With r2SCAN, we obtain for Sc3Hf3FeAs2 [P-62m, hexagonal] an on-site magnetic moment m_Sc of 0.18 Bohr magnetons, an on-site magnetic moment m_Hf of 0.05 Bohr magnetons and an on-site magnetic moment m_Fe of 1.94 Bohr magnetons. Calculations on K2InPuF8 [I-4m2, tetragonal] with r2SCAN yield an on-site magnetic moment m_Pu of 4.45 Bohr magnetons. With r2SCAN+U, we obtain for CsUPuO6 [Imma, orthorhombic] an on-site magnetic moment m_Pu of 2.76 Bohr magnetons. With r2SCAN, we obtain for Hf6CrRu5 [Immm, orthorhombic] an on-site magnetic moment m_Cr of 2.24 Bohr magnetons. With r2SCAN, we obtain for Sc3PdN [Pm-3m, cubic] an on-site magnetic moment m_Sc of 0.15 Bohr magnetons and an on-site magnetic moment m_Pd of 0.05 Bohr magnetons. With r2SCAN+rVV10, we obtain for EuMn2Sb2 [P-3m1, trigonal] an on-site magnetic moment m_Eu of 6.86 Bohr magnetons and an on-site magnetic moment m_Sb of -0.02 Bohr magnetons. In experiments on EuMn2Sb2 (P-3m1), the ordered moment is 7 μB (for Eu, saturation magnetization). With r2SCAN, we obtain for ordered Mn3Ge0.5Si0.5 [Amm2, orthorhombic] an on-site magnetic moment m_Ge of -0.07 Bohr magnetons and an on-site magnetic moment m_Si of -0.07 Bohr magnetons. Calculations on RaGdMn2O5 [P4/mmm] with r2SCAN+U yield an on-site magnetic moment m_Gd of 6.90 Bohr magnetons. With r2SCAN+rVV10, we obtain for RuICl2 [Cmcm, orthorhombic] an on-site magnetic moment m_Ru of 0.15 Bohr magnetons and an on-site magnetic moment m_I of 0.03 Bohr magnetons. With r2SCAN+U+rVV10, we obtain for TlCuMnCl5 [C2/c, monoclinic] an on-site magnetic moment m_Cu of -0.52 Bohr magnetons and an on-site magnetic moment m_Mn of 4.36 Bohr magnetons. Calculations on Tl6CoCl8 [R-3m, rhombohedral] with r2SCAN+U+rVV10 yield an on-site magnetic moment m_Co of 2.70 Bohr magnetons. Calculations on Gd3Ni6Al2 [Im-3m, cubic] with r2SCAN yield an on-site magnetic moment m_Gd of 7.10 Bohr magnetons. Calculations on Sr4AmTi5O15 [C2/m, monoclinic] with r2SCAN+U yield an on-site magnetic moment m_Am of 6.21 Bohr magnetons. With r2SCAN+U, we obtain for NiIr3O6 [P2/m, monoclinic] an on-site magnetic moment m_Ni of 1.67 Bohr magnetons. Calculations on FeSb3(PO4)6 [R3, rhombohedral] with r2SCAN+U yield an on-site magnetic moment m_Fe of 4.10 Bohr magnetons. With r2SCAN+U+rVV10, we obtain for MnNbCl6 [C2/c, monoclinic] an on-site magnetic moment m_Mn of 4.44 Bohr magnetons and an on-site magnetic moment m_Nb of -0.61 Bohr magnetons. Calculations on NbMnCo2 [P4/mmm, tetragonal] with r2SCAN yield an on-site magnetic moment m_Nb of -0.19 Bohr magnetons, an on-site magnetic moment m_Mn of 3.53 Bohr magnetons and an on-site magnetic moment m_Co of 1.45 Bohr magnetons. Calculations on U2PtAl3 [P6_3/mmc, hexagonal] with r2SCAN yield an on-site magnetic moment m_U of 1.70 Bohr magnetons. With r2SCAN, we obtain for MoMnGaC [P6_3mc, hexagonal] an on-site magnetic moment m_Mo of -0.13 Bohr magnetons, an on-site magnetic moment m_Mn of 2.31 Bohr magnetons, an on-site magnetic moment m_Ga of -0.06 Bohr magnetons and an on-site magnetic moment m_C of -0.12 Bohr magnetons. Calculations on CaLa2VO6 [R-3] with r2SCAN+U yield an on-site magnetic moment m_V of 0.79 Bohr magnetons. Calculations on BaPdZn2Ga [P4/mmm, tetragonal] with r2SCAN yield an on-site magnetic moment m_Ba of 0.06 Bohr magnetons and an on-site magnetic moment m_Pd of 0.04 Bohr magnetons. With r2SCAN, we obtain for MoNi8 [I4/mmm, tetragonal] an on-site magnetic moment m_Mo of -0.07 Bohr magnetons. With r2SCAN+U, we obtain for titanium(III) metaphosphate [Cc, monoclinic] an on-site magnetic moment m_Ti of 0.73 Bohr magnetons. With r2SCAN, we obtain for Sc3Fe7B2 [R-3m, rhombohedral] an on-site magnetic moment m_B of -0.18 Bohr magnetons.